First-principles data

Q: What does r2SCAN+SOC give for IrAgCu2 (P4/mmm, no. 123) (at 2.5 GPa)?
A: The volume per atom is 13.5 A^3/atom.

Task: estimate the SevenNet-0+D3(BJ) (machine-learned potential) result for KAgZrF6 (P312, no. 149).
Answer: volume per atom 18.2 A^3/atom

Q: What does PET-OMat-S (machine-learned potential) give for FeAuBi3 (P21/m)?
A: The volume per atom is 25.7 A^3/atom.

Q: What does PET-OMat-S+D3(BJ) (machine-learned potential) give for Sb4S4I3Cl (Cm, no. 8)?
A: The volume per atom is 29.3 A^3/atom.

Task: estimate the rVV10 result for Ti2S2SeTe (P3m1, no. 156).
Answer: volume per atom 22.6 A^3/atom

Q: What does GFN1-xTB (tight binding) give for ZrMoS4 (Cm, no. 8) (remark: doubtful: it relaxed to a cell whose proportions differ from the given one's by over 8%)?
A: The volume per atom is 19.4 A^3/atom.

Q: What does DFT (LDA) give for InAlSb2 (P-4m2)?
A: The volume per atom is 30.9 A^3/atom.

Task: estimate the r2SCAN+D3(BJ) result for Hf2SnSSe5 (Cm, no. 8).
Answer: volume per atom 25.5 A^3/atom

Experiment gives PbTe (Fm-3m) a volume of 33.73 Å³/atom (diffraction).
Q: What does LAK give for lead telluride (PbTe) (P63/mmc, no. 194)?
A: The volume per atom is 38.0 A^3/atom.

In experiments on Bi2O3 (P21/c), the volume is 16.47 Å³/atom (diffraction).
Q: What does CHGNet 0.3.0+D3(BJ) (machine-learned potential) give for α-bismuth oxide (P21/c, no. 14) (remark: doubtful: it relaxed to a cell whose proportions differ from the given one's by over 8%)?
A: The volume per atom is 16.1 A^3/atom.

Task: estimate the DFT-PBEsol result for FrAsN2 (Fd-3m).
Answer: volume per atom 17.3 A^3/atom

Q: What does revTPSS give for FeSeS (Pmn21, no. 31)?
A: The volume per atom is 14.8 A^3/atom.

Task: estimate the DFT-PBEsol result for BaMg6Al2 (P4/mmm, no. 123).
Answer: volume per atom 24.7 A^3/atom

Task: estimate the PET-MAD-S 1.6 (machine-learned potential) result for HgZnSe2 (Cm) (at 1 GPa).
Answer: volume per atom 25.5 A^3/atom

Q: What does PET-OMAD-S (machine-learned potential) give for NaCl-type magnesium selenide?
A: The volume per atom is 20.2 A^3/atom.

Q: What does DFT-r2SCAN give for MgZnSSe (Pmm2, no. 25) (at 2 GPa)?
A: The volume per atom is 22.0 A^3/atom.